{"formula": "FeMnO6Sr2", "sg": "Fm-3m", "xc": "r2SCAN meta-GGA", "largest on-site spin moment [Bohr magnetons]": 3.368}
{"formula": "NbS2Se2W", "sg": "P3m1", "xc": "PBE+D3(BJ)", "volume per atom [A^3/atom]": 19.2}
{"formula": "ordered Na0.5Li0.5InSe2", "sg": "C2221", "xc": "BLYP", "electron effective mass [m₀]": 0.24}
{"formula": "ordered SnS0.25Se0.375Te0.375", "sg": "Pmm2", "xc": "DFT (PBE)", "volume per atom [A^3/atom]": 29.7}
{"formula": "GeO6Si2", "sg": "C222", "case": "-0.8% biaxial strain parallel to (001)", "xc": "SevenNet-0 (machine-learned potential)", "strain energy [meV/atom]": 0.701, "⟨σ∥⟩ (tension positive) [GPa]": -0.944}
{"formula": "SiTe3Zn", "sg": "R3c", "xc": "WC", "bulk modulus K [GPa]": 62}
{"formula": "WMn3Co4P4", "sg": "Pm", "xc": "r2SCAN meta-GGA", "D(E) averaged from about 0.4 eV below to about 0.4 eV above EF [states/eV per atom]": 0.401, "spin polarization near the Fermi level [%]": -5.54, "largest on-site spin moment [Bohr magnetons]": 3.383}
{"formula": "As3In3PTl", "sg": "Amm2", "xc": "PET-MAD-S 1.6 (machine-learned potential)", "lowest zone-centre optic mode frequency (negative when imaginary) [cm^-1]": 30.25}
{"formula": "Al2Ba", "sg": "Fd-3m", "xc": "r2SCAN meta-GGA", "mass per unit volume [g/cm³]": 4.122, "mean nearest-neighbor separation [Å]": 3.182, "a-axis length [Å]": 8.511, "mean Ba-site bond distance (CN = 16) [Å]": 3.568, "lab value": "a = 8.702 Å"}
{"formula": "Co2Si6V", "sg": "P-3m1", "xc": "PET-OMat-S (machine-learned potential)", "second-order elastic constant C44 [GPa]": 102.1}
{"formula": "B1 InN", "xc": "DFT-LDA", "bulk modulus K [GPa]": 185, "lab value": "bulk modulus = 163 GPa (rock-salt, high-pressure phase, zero-pressure value, energy-dispersive XRD)"}
{"formula": "YbTiWO6", "sg": "P4mm", "xc": "LDA+U", "volume per atom [A^3/atom]": 12.3}